DFT results

* B2 PdCu (space group Pm-3m, #221), point defect Ta_Cu, 1 in 16: DFT (r2SCAN) lattice constant a 2.993 Å, mean distance from the doped site to its 8 nearest neighbours 2.598 Å, change in volume per atom 1.304 %
* SrMnCr2O8 (space group P-3), W substituting for Cr, 1 in 6: DFT-PBEsol (remark: not the ground state) net spin moment of the cell 15 μB, largest spin moment on one atom 3.786 μB
* AgCd2GaSe4(010) slab (space group Cm, #8), 4.2 Å film: PBEsol+D3(BJ) calculated smallest direct gap 1.956 eV [measured: bulk AgCd2GaSe4 (Pmn21): band gap 1.7 eV (293 K, optical absorption edge)]
* Nb4ZnSnC2 (space group P-6m2, #187): DFT-PBEsol lowest optical phonon at the zone centre (negative if imaginary) 68.40 cm⁻¹